First-principles data

| Crystal | Symmetry | System | Functional | Remark | Result | expt. |
|---|---|---|---|---|---|---|
| lithium iron iodide (Li2FeI4) | No. 111 | - | r2SCAN | - | modulus of rigidity 5 GPa; Young's modulus 14 GPa | - |
| praseodymium ruthenium boride (PrRu2B) | No. 62 | - | r2SCAN | - | V/N 15.9 Å^3/atom | - |
| Mg3Pd4Si | I4/mmm | - | r²SCAN+rVV10 | - | formation energy per atom -0.67 eV atom⁻¹ | - |
| cristobalite-type GeO2 | No. 92 | - | a fit to the RPA's screening (on r²SCAN's bands) | - | inverse screening length μ 1.32 Å⁻¹ | - |
| HfPtAl | P-62c | - | r2SCAN | - | V/N 17.4 Å^3/atom | - |
| calcium nickel carbide (CaNiC) | No. 131 | - | r2SCAN | - | V/N 15.8 Å^3/atom | - |
| beryllium tungsten selenide (Be35WSe36) | No. 156 | - | r2SCAN | - | largest atom-resolved magnetic moment 2.00 μB; saturation magnetisation μ_0M_s 0.04 T | - |
| Cu2InTe3 | Cc | (13-3) surface | r²SCAN+rVV10 | - | surface energy per unit area 0.54 J/m^2 | - |
| BaAs2O6 | No. 15 | - | r2SCAN | - | V/N 14.3 Å^3/atom | - |
| copper gallium selenide (Cu3GaSe4) | No. 121 | - | r2SCAN | - | formation energy per atom -0.40 eV atom⁻¹ | - |
| Ba2Pt5Cu5 intermetallic | No. 47 | - | r2SCAN | - | modulus of rigidity 56 GPa; Young's modulus 147 GPa | - |
| Cr23C6-type Co23B6 | - | - | r2SCAN | - | net magnetization 1.19 μ_B/atom | - |
| thorium copper germanide (ThCu2Ge2) | No. 139 | - | PBEsol | - | density 9.78 g/cc; formation energy ΔE_cp relative to the most competing phases 11 meV/atom; electronic density of states at the Fermi level N(E_F) 0.36 per eV per atom | - |
| rubidium cobalt oxide (Rb6Co2O7) | No. 14 | - | r²SCAN+U, with faces that a learned potential relaxed and DFT didn't | - | 5 nm particle formation energy from slabs optimized with a machine learning potential rather than DFT -1.355 eV atom⁻¹ | - |
| yttrium zinc sulfide (Y2ZnS4) | No. 62 | (201) facet | r2SCAN | - | surface energy per unit area 0.72 J/m^2 | - |
| thallium scandium tantalum oxide (TlSc15Ta16O64) | No. 5 | - | r2SCAN | - | formation energy per atom -3.40 eV atom⁻¹ | - |
| gallium vanadium fluoride (GaVF6) | No. 148 | - | HSEsol | - | largest atom-resolved magnetic moment 1.54 μB; saturation magnetisation μ_0M_s 0.24 T; E(lowest non-FM order) − E(FM) 0.0 meV per magnetic atom | - |
| (001)-oriented Cr4Al3Mg4BiS16 surface | No. 10 | - | r2SCAN | - | surface energy per unit area 0.67 J/m^2 | - |
| SnTbO3Cl | No. 12 | - | HSE06 | 4f moments left out | net magnetization 0.00 μ_B/atom | - |
| Lu2SI2 | No. 166 | - | r2SCAN | - | K_0 22 GPa | - |
| Ta6MoFe | I4/mmm | - | r2SCAN | - | Wulff shape elongation 1; equilibrium morphology flatness 1.02; ⟨γ⟩_Wulff 2.825 J/m^2; formation energy E_f of 5 nm NPs 0.318 eV atom⁻¹; equilibrium morphology sphericity 0.96 | - |
| Bi4Te3Se3 | No. 160 | - | vdW-DF-cx | - | density 7.78 g/cc; formation energy ΔE_cp relative to the most competing phases 1 meV/atom | - |
| barium zinc indium oxide (Ba3Zn5In2O11) | No. 216 | - | r2SCAN | - | modulus of rigidity 47 GPa; Young's modulus 124 GPa | - |
| CaY | R-3m | - | r²SCAN+rVV10 | - | K_0 29 GPa | - |
| (141)-oriented Ag2GeTe2Se surface | No. 44 | - | r²SCAN+rVV10 | - | surface energy per unit area 0.36 J/m^2 | - |
| holmium indium telluride (HoInTe2) | No. 166 | - | HSE06 | 4f levels left out | calculated band gap E_g 0.19 eV | - |
| ordoñezite (ZnSb2O6) | - | - | r2SCAN | - | calculated minimum direct energy gap 1.66 eV | band gap = 3.31 eV (single crystal, 295 K, UV-vis absorption edge) |
| Na3Mg4InSi8O22F2 | P1 | - | a hybrid's calculation of manganese's light (HSE06 ΔSCF on r²SCAN+U's structure, scaled to measurement) | - | E_em(Mn²⁺) 1.95 eV | - |
| Cd4SiS6 | No. 9 | - | the study of doping limits (r²SCAN, against HSE06's band edges) | - | n-type dopability limit below the conduction-band minimum (CBM) -0.30 eV; p-type pinning energy relative to the VBM 0.70 eV | - |
| cobalt tin arsenide (Co2SnAs) | No. 14 | - | r²SCAN+rVV10 | the magnetic order is undecided | largest atom-resolved magnetic moment 0.42 μB; saturation magnetisation μ_0M_s 0.00 T; magnitude of the spin polarisation of the Fermi-level density of states 0.00 %; E(lowest non-FM order) − E(FM) -2 meV per magnetic atom | - |
| Ni4Al | I4/m | - | r2SCAN | - | net magnetization 0.31 μ_B/atom | - |
| Cu2SiTe2S | No. 44 | - | r²SCAN+rVV10 | - | density 5.44 g/cc; formation energy ΔE_cp relative to the most competing phases 99 meV/atom; E_coh 3.70 eV atom⁻¹; electronic density of states at the Fermi level N(E_F) 0.20 per eV per atom | - |